DFT results

HSE06 gives GaLa2MgN (space group P4/mmm, No. 123) a formation energy from the elements of -0.80 eV atom⁻¹.
PBEsol predicts that In2YRbI6 (space group R3, No. 146) (remark: without LO-TO splitting) has a highest optical phonon frequency at Γ of 155 cm-1.
HSEsol gives MoZr5N6 (space group P-6m2, No. 187) a density of states within about 0.4 eV of the Fermi energy of 0.318 states/eV per atom.
r²SCAN+D3(BJ)-ATM predicts that ZrGe2O6 (space group P-31m) has a formation energy from the elements of -2.48 eV atom⁻¹.
vdW-DF-cx predicts that Rh2Cr (space group C2/m, No. 12) (remark: doubtful: it includes the strain energy of another functional's geometry) has a formation energy from the elements of -0.04 eV atom⁻¹.
N12-SX predicts that ordered Hg0.5Zn0.5Se (space group P-4m2, No. 115) (3 GPa) has a calculated band gap of 0.99 eV.
r²SCAN+rVV10 predicts that HfSSe (space group C2/m, No. 12) (in the PtSSe lattice) (remark: without LO-TO splitting) has a highest optical phonon frequency at Γ of 338 cm-1.
r2SCAN predicts that AlInAsSb (space group Pmm2, No. 25) ((100) biaxial strain, ε_∥ = -3.6%, ε_⊥ = 0) has a ΔE vs. the undeformed cell of 34.60 meV/atom and a mean biaxial stress (tension positive) of -5.743 GPa.
BEEF-vdW gives FeCu2I4 (space group I-42m, No. 121) a volume of 33.6 Å³ per atom.
r²SCAN+rVV10 predicts that SnPbGe2Te6 (space group P312) has a lowest optical-branch frequency at the BZ center (negative for an imaginary mode) of 25.72 cm-1.
PBEsol predicts that ScAlIn (space group F-43m) has an elastic tensor component C44 of 39.51 GPa, a direction-averaged ω_p of 3.939 eV, a direction-averaged ρλ of 14.18 10⁻¹⁶ Ω m², a ν (Hill average) of 0.262, a polycrystalline P-wave velocity of 4.973 km s⁻¹ and a speed of sound (shear waves, polycrystal) of 2.823 km s⁻¹.
MACE-MPA-0 (machine-learned potential) predicts that Sb6WO12 (space group R-3, No. 148) has a bulk elastic modulus of 19 GPa.
PBEsol gives Ag2V (space group Cmcm, No. 63) (remark: not the ground state) a polycrystalline P-wave velocity of 4.442 km s⁻¹, a speed of sound (shear waves, polycrystal) of 2.092 km s⁻¹ and a θ_D from the mean sound velocity of 279.8 K.
SCAN predicts that NbNaTe2 (space group P-6m2, No. 187) has a directionally averaged hole effective mass (harmonic mean) of 0.523 m0.
r2SCAN gives VAl3Fe6Si2 (space group Cmmm, No. 65) a mean V–neighbor distance (8 nearest neighbors) of 2.402 Å.
vdW-DF gives Ca4AsSe2Cl (space group I4/mmm, No. 139) (in the Ca4AsS2Cl lattice) a calculated direct gap E_g,dir of 1.632 eV.
PBEsol predicts that Al3Ga2Sb2As3 (space group Cm) (+1% biaxial strain in the (001) plane) has a volume of 25.3 Å³ per atom.
PBEsol gives ordered RhSn1.5Ge0.5 (space group Fmm2, No. 42) a θ_D from the mean sound velocity of 302.0 K.
HSE06 gives LiAu3 (space group P4/mmm, No. 123) (remark: without LO-TO splitting) a highest optical phonon frequency at Γ of 373 cm-1.
DD-r²SCANH gives Ga2Br4ICl (space group Cm) a calculated band gap of 4.11 eV.
AM05 predicts that Sc2Se2Te (space group Immm, No. 71) ((100) biaxial strain, ε_∥ = +1.5%, ε_⊥ = 0) has a calculated band gap of 0.54 eV.
optB88-vdW predicts that PtHf2S6 (space group P-3m1, No. 164) has a volume of 21.0 Å³ per atom.
LDA gives Au3Rb2Cs (space group P4/mmm, No. 123) (remark: doubtful: it includes the strain energy of another functional's geometry) a formation energy from the elements of -0.13 eV atom⁻¹.
HSE06 gives TaAl2 (space group Cmmm) a volume of 16.0 Å³ per atom.
HSE06 gives SnIn2Ni2Sb (space group P-4m2, No. 115) a formation energy from the elements of -0.21 eV atom⁻¹.
PBEsol gives In2Au4SbBi (space group Fmmm, No. 69) an a-axis length of 8.037 Å, a length of lattice vector b of 8.061 Å, a c-axis lattice parameter of 11.42 Å, a density of 12.11 g/cm³ and a mean nearest-neighbor separation of 2.826 Å.
rVV10 predicts that black P (sheared by +3% between the [100] and [001] axes) (remark: without LO-TO splitting) has a highest optical phonon frequency at Γ of 454 cm-1. When unstrained P (orthorhombic A17 black phosphorus, Cmce) is measured, the highest zone-centre phonon is 467 cm⁻¹ (Raman).
HSE06 gives V2CdTe4 (space group C2/m, No. 12) (in the MgV2Te4 lattice) a highest spin magnetic moment among all atomic sites of 2.255 μ_B.
HSE06 gives ZnTi2Ge (space group P4/mmm, No. 123) (remark: without LO-TO splitting) a highest optical phonon frequency at Γ of 335 cm-1.
PBEsol predicts that Ru2Cu (space group I4/mmm) (on the lattice of Ru2Pt) has a resistivity–mean free path product in the basal plane of 4.905 10⁻¹⁶ Ω m² and an out-of-plane (c-axis) ρλ product of 9.889 10⁻¹⁶ Ω m².
r2SCAN gives AlWV (space group I4mm, No. 107) a resistivity–mean free path product in the basal plane of 18.82 10⁻¹⁶ Ω m² and an out-of-plane (c-axis) ρλ product of 13.87 10⁻¹⁶ Ω m².
HSE12s gives MoB3 (space group R-3m, No. 166) (+0.8% biaxial strain parallel to (0001)) (remark: without LO-TO splitting) a highest optical phonon frequency at Γ of 963 cm-1.